Computed values

With r²SCAN, we obtain for Mg8NiIr2 (space group C2/m, #12) an interband ε_2 at 0.5 eV of 59, an interband ε_2 at 0.75 eV of 42, an interband ε_2 at 1 eV of 36, an interband ε_2 at 1.25 eV of 33, an interband ε_2 at 1.5 eV of 22 and an interband ε_2 at 2 eV of 16.
Calculations on C14H10BrMnN2O3S (space group P-1, #2) with r2SCAN+rVV10 yield a ΔH_f of -0.23 eV atom⁻¹.
Calculations on NiVSe2 (space group P21/m) with r²SCAN yield a μ_Ni of -0.80 Bohr magnetons and a μ_V of 1.86 Bohr magnetons.
Calculations on LaCuGaAl2 (space group Imm2, #44) with r²SCAN yield a shear elastic modulus of 54.6 GPa, a tensile modulus of 135 GPa, a Poisson's ratio σ of 0.24, a density of 5.59 g/cm3, a B of 85.5 GPa and a universal anisotropy factor A_U of 0.43.
Calculations on LaZnCl5 (space group C2/c, #15) with r2SCAN+rVV10 yield an electron DOS mass m_de of 24 m_0, an effective density of states in the conduction band at room temperature of 3e+21 cm⁻³, a spacing of the two lowest CBs of 0.00 eV, a m_h* of 6.0 m_0, a density of states effective mass of holes of 8.1 m_0 and an effective density of states in the valence band at room temperature of 5.8e+20 cm⁻³.
Calculations on C6H15BaO13P3 (space group P-1) with r2SCAN+rVV10 yield a V/N of 9.9 A^3/atom. Measurements on it find a volume of 10.31 Å³/atom (293 K, diffraction).
Calculations on rruffite (Ca2Cu(AsO4)2·2H2O) with r²SCAN yield a μ_Cu of 0.72 Bohr magnetons.
Calculations on Sr2BN2Cl (space group Pnma) with r²SCAN yield a hole mass along the a-axis of 1.3 m_0, a m_h* along b of 6.5 m_0 and a c-axis hole mass m_h,c of 8.8 m_0.
Calculations on ScCu2Al2 (space group I4/mmm) with r²SCAN yield a Fermi-level DOS projected onto Sc 3d orbitals (per eV per Sc atom) of 0.93, a Fermi-level DOS projected onto Cu 3d orbitals (per eV per Cu atom) of 0.10 and a Fermi-level DOS projected onto Al 3p orbitals (per eV per Al atom) of 0.41.
Calculations on FeSn2F6 (space group P-1, #2) with r2SCAN+U+rVV10 yield a largest magnetic moment from the spin density integrated over an atomic sphere of 3.47 Bohr magnetons.
With r2SCAN+rVV10, we obtain for KTlRuO4 (space group P-1, #2) a ΔE to next VB (same spin) of 0.14 eV.
With r²SCAN, we obtain for Mg3Pd2Zn2Ga4 (space group P-3m1) a color coordinate L* of 82, a CIE a* of 1, a yellowness (b*) of -6 and a C* value in CIELAB color space of 6.
Calculations on La2Ni4ZnGe3 (space group P-4m2) with r²SCAN yield an interband ε_2 at 0.5 eV of 83, an interband ε_2 at 0.75 eV of 37, an interband ε_2 at 1 eV of 23, an interband ε_2 at 1.25 eV of 19, an interband ε_2 at 1.5 eV of 17 and an interband ε_2 at 2 eV of 15.
Calculations on PaSiB (space group P-6m2, #187) with r²SCAN yield an interband ε_2 at 0.5 eV of 48, an interband ε_2 at 0.75 eV of 60, an interband ε_2 at 1 eV of 51, an interband ε_2 at 1.25 eV of 44, an interband ε_2 at 1.5 eV of 27 and an interband ε_2 at 2 eV of 16.
With r2SCAN+U+rVV10, we obtain for TlCrBrCl2 (space group P4/mmm, #123) a ΔH_f of -1.17 eV atom⁻¹.
With r²SCAN, we obtain for Ti3Te3S (space group P21/m) a maximum ρλ over the transport axes of 176 ×10⁻¹⁶ Ω m² and a transport spin polarization P_t of -13 %.